First-principles data

strontium boride (SrB6) (No. 221) by revPBE -> calculated band gap 0.00 eV; vs lab value: band gap = 1.0 eV (cubic hexaboride (CaB6 type), 20 K, ARPES)
aluminum indium gallium oxide (Al2InGaO6) (No. 146), -1.6% [11-20] uniaxial strain by GGA-PBEsol -> calculated E_g (direct) 3.094 eV
PbTi2SnS6 (P4/mmm) by GGA-PBEsol -> heat of formation -0.77 eV per atom
AlB3N2P2 (Pmm2) by HSE06@PBE -> calculated E_g (direct) 2.059 eV